Simulation summary

When Ti4GaN2 in Cmcm is calculated with PBEsol, the bulk elastic modulus is 197 GPa.
When the (001) surface of GdBiO4 in P21/c (3.9 Å film) is calculated with PBEsol, the nearest-neighbor distance averaged over all atoms is 2.079 Å, the slab thickness d between the centres of the outermost atoms is 3.256 Å and the shortest interatomic distance is 2.000 Å.
We ran rev-vdW-DF2 on Li2IrBr5Cl in P1 and found that its formation energy per atom is -1.1 eV/atom.
We ran r2SCAN+SOC on Li3Tl2Br5 in C2/m and found that its electron band mass is 0.80 m_0.
When a substitutional Ca impurity at the Ba site (Ca_Ba) in BaAgBi in P63/mmc (1 of 8 replaced) is calculated with WC, the energy of substitution is 0.7 eV.
We ran r2SCAN on a neutral missing Pt atom (V_Pt) in FeIr6Pt in P4/mmm (periodic cell with 32 atoms) and found that its DOS within ~0.4 eV of E_F is 1.059 states/eV per atom, its spin polarization around the Fermi energy is 11.12 % and its maximum spin magnetic moment on a single atom is 3.316 Bohr magnetons.
We ran r2SCAN+SOC on neutral Hf on the Pt site (Hf_Pt) (site 2 of 3) in Ca2HfPt4Ga3 in P-4m2 (30-site supercell, all Δμ = 0 relative to the elemental phases) (remark: doubtful: it includes the strain energy of another functional's geometry) and found that its formation energy is 1.7 eV.
When Cs substituting for Ba in Ba2LaTaO6 in R-3 (25% Cs) is calculated with AM05, the computed largest eigenvalue gap in the neighborhood of the Fermi level is 3.647 eV and the computed highest occupied to lowest unoccupied eigenvalue gap is 0.000 eV.
We ran r2SCAN on Cd2ZnSe3 in P31m and found that its computed largest eigenvalue gap in the neighborhood of the Fermi level is 1.218 eV and its computed highest occupied to lowest unoccupied eigenvalue gap is 1.218 eV. Experiment gives Cd2ZnSe3 (alloy, P63mc) a band gap of 1.99 eV (295 K, photoluminescence).
We ran PET-OMAD-S (machine-learned potential) on NbMo in Pm-3m and found that its bulk elastic modulus is 201 GPa.
We ran HISS on Zr3IrRhAuZn3 in P3 and found that its DOS within ~0.4 eV of E_F is 0.461 states/eV per atom.
When a (110) film of PtCuAl (about 8 Å thick) is calculated with PBEsol, the DOS within ~0.2 eV of E_F is 0.384 states/eV per atom.